We ran optB88-vdW on LiAgF2 (P4/mmm) and found that its theoretical band gap is 0.37 eV. We ran GGA-PBEsol on Pd2Y7Se2 (Imm2, no. 44) and found that its density of states within about 0.4 eV of the Fermi level is 0.924 states/eV per atom. We ran HSEsol on Ga3Cd2ZnV (C2/m, no. 12) and found that its bulk modulus is 98 GPa. We ran GGA-PBEsol on Cu8Ni (I4/mmm, no. 139) and found that its density of states within about 0.4 eV of the Fermi level is 0.377 states/eV per atom. When As substituting for Pt in Pt2In3 (P-3m1) (1 in 12) is calculated with rMS-RPBEl, the density of states within about 0.4 eV of the Fermi level is 0.266 states/eV per atom. We ran GGA-PBEsol on As substituting for C (next to 1 Si) in SnSi4C3Ge2 (P3m1) (1 in 9) and found that its density of states within about 0.4 eV of the Fermi level is 0.221 states/eV per atom. We ran mBEEF on Rb2TeCl6(101) surface (I4/m, no. 87) (5.9 Å film) and found that its ionization potential is 6.67 eV. When a Ta dopant on a Sn site in orthorhombic perovskite SnCdO3 (12.5% Ta) is calculated with r²SCAN, the theoretical widest gap near the Fermi level is 1.777 eV and the theoretical gap between filled and empty levels is 0.000 eV. When undoped SnCdO3 (Pnma) is measured, the band gap is 3.0 eV (powder).